DFT results

RuNi (space group P-3m1)
functional: PBE
volume per atom: 12.6 Å^3/atom

ordered Cd0.2Hg0.8S (space group I-4m2)
functional: PET-OMat-S (machine-learned potential)
volume per atom: 26.8 Å^3/atom

B1 Nb2 (space group P-3m1)
functional: PET-OMat-S (machine-learned potential)
volume per atom: 14.8 Å^3/atom

Hf1 S1 Se1 (space group P2/m), ε_biax = +1.5% in the (100) plane
functional: LDA
volume per atom: 22.5 Å^3/atom

beta-Si3N4 (space group P63/m), -1% uniaxial strain along [0001]
functional: LDA
volume per atom: 10.2 Å^3/atom
expt.: unstrained Si3N4 (P63/m): volume 10.40 Å³/atom (295 K, diffraction)

ordered W0.5Mo0.5S0.75Te1.25 (space group Pm), +0.75% [100] uniaxial strain
functional: optB88-vdW
volume per atom: 24.4 Å^3/atom

layered perovskite Sr2MoO4
functional: PBEsol
volume per atom: 13.8 Å^3/atom

Ge3 Si2 Sn1 (space group I-4m2)
functional: r²SCAN
volume per atom: 23.6 Å^3/atom

Cd1 O2 Sn1 (space group P4/nmm)
functional: LDA
volume per atom: 15.2 Å^3/atom

CdCl2 (space group R-3m), +2% biaxial strain in the (0001) plane
functional: RPBE+D3
volume per atom: 26.8 Å^3/atom
expt.: unstrained CdCl2 (R-3m): volume 24.94 Å³/atom (diffraction)

D019 Ti3Ga, -0.75% [11-20] uniaxial strain
functional: AM05
volume per atom: 15.7 Å^3/atom
expt.: unstrained Ti3Ga (P63/mmc): volume 16.54 Å³/atom (diffraction)

Ta3W2Pt5 (space group P4/mmm), -1.5% biaxial strain in the (001) plane
functional: PBE
volume per atom: 15.7 Å^3/atom

TaV2MoO6 (space group R3), -1% uniaxial strain along [0001]
functional: CHGNet 0.3.0 (machine-learned potential)
remark: doubtful: it relaxed to a cell whose proportions differ from the given one's by over 8%
volume per atom: 12.0 Å^3/atom

I3 Li2 (space group R-3c)
functional: PBEsol
volume per atom: 28.8 Å^3/atom

I1 Mg1 S2 Sc1 (space group I-4m2), ε_biax = -1.5% in the (001) plane
functional: r²SCAN
volume per atom: 26.5 Å^3/atom

rhombohedral diantimony triselenide
functional: rev-vdW-DF2
volume per atom: 27.8 Å^3/atom
expt.: Sb2Se3 (Pnma): volume 26.92 Å³/atom (diffraction)

S8 Ta1 V1 (space group P422)
functional: PBE
volume per atom: 18.2 Å^3/atom

CuPt-ordered GaAlAs2 (space group R3m), at 0.5 GPa
functional: PBE
volume per atom: 23.5 Å^3/atom

CdZnSSe (space group P3m1), -1.2% biaxial strain in the (0001) plane
functional: PBE+D3(BJ)
volume per atom: 23.4 Å^3/atom

orthorhombic rhodium monogermanide, +0.8% [100] uniaxial strain
functional: PET-OMAD-S (machine-learned potential)
volume per atom: 14.8 Å^3/atom
expt.: unstrained RhGe (Pnma): volume 15.01 Å³/atom (diffraction)

Ge1 Pb1 (space group P-3m1)
functional: PBEsol
volume per atom: 31.5 Å^3/atom

Mg5 O6 Zn1 (space group C2/m), ε_biax = +2.4% in the (001) plane
functional: rigid-ion Morse (force field)
volume per atom: 9.8 Å^3/atom

Bi1 K1 O6 Ti2 (space group P4/mmm)
functional: PBEsol
volume per atom: 11.8 Å^3/atom

ordered HgS0.25Se0.25Te0.5 (space group P3m1)
functional: MACE-MPA-0 (machine-learned potential)
volume per atom: 33.0 Å^3/atom

InGaN2 (space group P3m1), -1.5% biaxial strain in the (11-20) plane
functional: PET-OMAD-S (machine-learned potential)
volume per atom: 13.2 Å^3/atom

ordered Ta0.5Nb0.5P (space group Imm2), ε_biax = -2% in the (010) plane
functional: PBEsol
volume per atom: 15.2 Å^3/atom

ordered Zr0.5Ti0.5O2 (space group Cmmm)
functional: rigid-ion Morse (force field)
volume per atom: 11.6 Å^3/atom

KF (space group Fm-3m), +1% uniaxial strain along [001]
functional: revPBE+D3(BJ)
volume per atom: 19.4 Å^3/atom
expt.: unstrained KF (Fm-3m): volume 19.11 Å³/atom (diffraction)

Mo4 Ta1 Ti1 W2 (space group R-3m)
functional: PET-OMat-S (machine-learned potential)
volume per atom: 16.1 Å^3/atom

ordered Mg0.375Cd0.5Hg0.125Se (space group Pm), ε_biax = +2% in the (010) plane
functional: SevenNet-0 (machine-learned potential)
volume per atom: 29.5 Å^3/atom

fluorite-type CoSi2 (space group Fm-3m), +1.2% biaxial strain in the (001) plane
functional: r²SCAN
volume per atom: 12.6 Å^3/atom
expt.: unstrained CoSi2 (Fm-3m): volume 12.87 Å³/atom (diffraction)

ordered Sn0.25Ge0.75S0.5Se0.5 (space group Pm), ε_biax = +0.8% in the (001) plane
functional: rev-vdW-DF2
volume per atom: 23.6 Å^3/atom